Calculated properties

Task: estimate the r2SCAN meta-GGA result for GeScSbSe2Te2 (I-4m2) (+2.4% axial strain in the [001] direction).
Answer: average transverse strain -0.195 %

Q: What does r2SCAN meta-GGA give for SnSiO4 (R-3m) (at a pressure of 4 GPa)?
A: The mean atomic volume is 21.6 Å3/atom.

Q: What does LAK give for BaSrTi2O6 (BST50) (Cm) (remark: doubtful: it includes the strain energy of another functional's geometry)?
A: The enthalpy of formation is -3.46 eV/atom.

Q: What does GGA-PBEsol give for LaBiAl2O6 (I-42m) (in the LaYAl2O6 lattice)?
A: The mean NN distance is 1.997 Å and the average Bi-site bond length (8 nearest neighbors) is 2.534 Å.

Task: estimate the PBE+D3(BJ) result for In3La (Pm-3m).
Answer: average DOS within approximately ±0.2 eV of the Fermi level 0.543 states/eV per atom

Task: estimate the GGA-PBE result for HfZrTaN3 (P3m1).
Answer: cell length a 3.201 Å, c-axis length 15.60 Å, volumetric mass density 11.82 g/cm3, mean NN distance 2.242 Å, shortest Hf–neighbor distance in the first coordination shell 2.238 Å and largest Hf–ligand distance in the first coordination shell 2.277 Å

Q: What does DFT-LDA give for 4H-zinc sulfide ((0001) biaxial strain, ε = +0.5%)?
A: The mean atomic volume is 18.8 Å3/atom.
Experimentally, unstrained ZnS (4-layer polytype, P63mc) has a volume of 19.81 Å³/atom (diffraction).

Task: estimate the GGA-PBEsol result for ZrTi (Pm-3m) (at a pressure of 15 GPa).
Answer: mean atomic volume 17.1 Å3/atom

Task: estimate the vdW-DF result for BaPbZr2O6 (Pmm2) ((001) biaxial strain, ε∥ = +3%, ε⊥ = 0).
Answer: calculated band gap 3.00 eV

Q: What does PET-OMat-S (machine-learned potential) give for InGa4PSb4 (R3m)?
A: The bulk modulus K is 45 GPa.

Q: What does PET-MAD-S 1.6 (machine-learned potential) give for B3PAsSb (P3m1)?
A: The bulk modulus K is 135 GPa.

Task: estimate the GGA-PBEsol result for GaAl2AsSb2 (P3m1) (-2.25% biaxial strain in the (0001) plane).
Answer: calculated band gap 0.26 eV